DFT results

We ran HSE03+SOC on Ta2NbSi (Ama2) (-1% biaxial strain in the (010) plane) and found that its volume is 16.4 Å³/atom. When AlGa3P2Sb2 (No. 160) is calculated with r2SCAN+SOC, the volume is 24.6 Å³/atom. When H2InN (No. 160) is calculated with PET-MAD-S 1.6+D3(BJ) (machine-learned potential), the volume is 13.5 Å³/atom. When NiAs-type niobium monosulfide is calculated with BLYP, the volume is 16.6 Å³/atom. As measured, NbS (P63/mmc) has a volume of 15.42 Å³/atom (diffraction). We ran PET-OMat-S (machine-learned potential) on MoN6V5 (No. 189) and found that its volume is 8.9 Å³/atom. When AlO3Pb (No. 162) is calculated with PET-MAD-S 1.6 (machine-learned potential), the volume is 15.0 Å³/atom. We ran GFN1-xTB (tight binding) on C4Si3Ti (No. 160) and found that its volume is 11.3 Å³/atom. We ran optB88-vdW on TiPdGe (P-62m) and found that its volume is 16.0 Å³/atom. Measurements on it find a volume of 15.52 Å³/atom (293 K, diffraction). We ran PET-OMat-S (machine-learned potential) on Au3Pd (No. 69) and found that its volume is 17.2 Å³/atom. When MgSrF2 (R-3m) is calculated with DFT-r2SCAN, the volume is 19.0 Å³/atom. When Mg2O4Pb (No. 227) is calculated with DFT-PBEsol, the volume is 12.0 Å³/atom. We ran DFT-r2SCAN on AlFeMo (No. 164) (remark: not the ground state) and found that its volume is 13.8 Å³/atom. We ran DFT-r2SCAN on rutile germanium dioxide (biaxial ε_∥ = +2%, (110) plane) and found that its volume is 9.7 Å³/atom. Measurements on unstrained GeO2 (P42/mnm) find a volume of 9.26 Å³/atom (diffraction). When BNiRh2Y (No. 123) (ε_[100] = +1%, uniaxial) is calculated with PET-MAD-S 1.6 (machine-learned potential), the volume is 14.1 Å³/atom. We ran PET-OMAD-S (machine-learned potential) on CGaMo2 (No. 187) and found that its volume is 12.8 Å³/atom. We ran DFT-r2SCAN on Au4GaMg4Sn3 (No. 215) and found that its volume is 21.6 Å³/atom. When CaMg3Se4 (No. 8) (ε_[010] = -1.2%, uniaxial) is calculated with vdW-DF3-opt1, the volume is 27.9 Å³/atom. When Cd3HgZn2Se6 (P1) is calculated with DFT-r2SCAN, the volume is 26.7 Å³/atom. We ran DFT-HSE06 on GeSn7 (No. 121) and found that its volume is 26.3 Å³/atom. When AuNi3Sr2Zn4 (No. 38) is calculated with DFT-r2SCAN, the volume is 18.4 Å³/atom. When HfI6Li2 (No. 162) is calculated with PET-OMAD-S+D3(BJ) (machine-learned potential), the volume is 29.8 Å³/atom. We ran DFT-r2SCAN on CuV3 (No. 65) and found that its volume is 12.8 Å³/atom. We ran SevenNet-0 (machine-learned potential) on LaO6Sr2Ta (No. 12) and found that its volume is 15.5 Å³/atom. When Au2PRbSe4 (No. 23) (at p = 1.5 GPa) is calculated with DFT-r2SCAN, the volume is 27.5 Å³/atom. We ran rigid-ion Morse (force field) on CaO6SrZr2 (No. 26) and found that its volume is 13.5 Å³/atom. When As2H2O6Zr (No. 164) is calculated with DFT (LDA), the volume is 12.8 Å³/atom. We ran DFT-PBEsol on MoO8V2 (No. 35) (biaxial ε_∥ = +1%, (001) plane) and found that its volume is 13.0 Å³/atom. In experiments on unstrained MoO8V2 (Cmm2), the volume is 13.18 Å³/atom (diffraction). When 3R-molybdenum diselenide (ε_[11-20] = +0.75%, uniaxial) is calculated with rev-vdW-DF2, the volume is 20.6 Å³/atom. When BiS6Sb2Sc (No. 160) is calculated with rVV10, the volume is 24.7 Å³/atom. We ran SevenNet-l3i5 (machine-learned potential) on MgB2O4 (magnesium metaborate) (No. 15) and found that its volume is 8.1 Å³/atom. When BaCaLi2P2 (P-3m1) is calculated with PET-MAD-S 1.6 (machine-learned potential), the volume is 22.1 Å³/atom. When AgIn2LiSe4 (No. 82) is calculated with AM05, the volume is 27.4 Å³/atom.